DFT results

## hexagonal CaAgP (space group P6₃/mmc, No. 194)
rSCAN results
calculated energy band gap: 0.45 eV

## hexagonal Ti₄GaC₂S (space group P6̄m2, No. 187)
MACE-MPA-0 (machine-learned potential) results
volume per atom: 13.1 Å3/atom

## rock-salt BaO, -0.5% biaxial strain in the (110) plane
r2SCAN meta-GGA results
lowest ω_opt(Γ) (< 0 if imaginary): 103.2 1/cm
average lattice thermal conductivity at 300 K: 3.796 W m-1 K-1
Tr(κ_L)/3 at 300 K with zero isotopic mass variance: 3.802 W m-1 K-1
measured: unstrained BaO (Fm-3m): thermal conductivity = 3 W/(m K) (ceramic, 298 K)

## In3AlSbAs3 (space group Amm2)
PET-OMat-S (machine-learned potential) results
formation energy: -0.23 eV per atom

## wurtzite BN, -1% biaxial strain in the (11-20) plane
non-SCC DFTB (tight binding) results
calculated E_g^dir: 8.774 eV
measured: BN (hexagonal (layered), P63/mmc): smallest direct gap = 6.42 eV (film, 300 K, photocurrent excitation spectroscopy)

## tetragonal KNi₂Se₂ (space group I4/mmm, No. 139), at 4 GPa
DFT (PBEsol) results
volume per atom: 17.8 Å3/atom
measured: KNi2Se2 (I4/mmm) at ambient pressure: volume = 20.49 Å³/atom (300 K, diffraction)

## CdNiC2O6 (space group R-3), -2% biaxial strain in the (0001) plane
PBEsol+DMFT results
largest persistent d-electron local moment in the paramagnet: 1.869 μ_B
largest instantaneous d-shell magnetic moment: 1.903 μ_B

## Mo2SSe3 (space group C2/m)
DFT-LDA results
electronic DOS in a window of about ±0.4 eV centered on the Fermi energy: 0.505 states/eV per atom

## ZrIr2Zn (space group P4/mmm)
HSE06 hybrid DFT results
remark: doubtful
avg. Fermi velocity v_F: 5.630 10⁵ m/s

## tetragonal TiRhPtAl (space group I4̄m2, No. 119)
RPA@r2SCAN results
formation energy: -1.01 eV per atom

## rhombohedral Ga₂S₂Te (space group R3m, No. 160)
MGGAC results
electronic DOS in a window of about ±0.2 eV centered on the Fermi energy: 0.224 states/eV per atom

## trigonal Mg₅ZnO₆ (space group P3̄m1, No. 164), at 5 GPa
r2SCAN meta-GGA results
calculated energy band gap: 4.49 eV

## tetragonal Ru₂PtAl₃ (space group P4/mmm, No. 123)
DFT (PBEsol) results
intrinsic resistivity at 300 K: 9.1 μΩ-cm

## hexagonal Lu₂S (space group P6₃mc, No. 186)
HSE06 hybrid DFT results
calculated energy band gap: 0.00 eV

## Au3In (space group Pmmn)
MACE-MPA-0 (machine-learned potential) results
volume per atom: 19.0 Å3/atom
measured: volume = 17.98 Å³/atom (diffraction)

## monoclinic Sr₂H₄SeS₃ (space group Cm, No. 8), -3% uniaxial strain along [001]
mBEEF results
calculated E_g^dir: 4.140 eV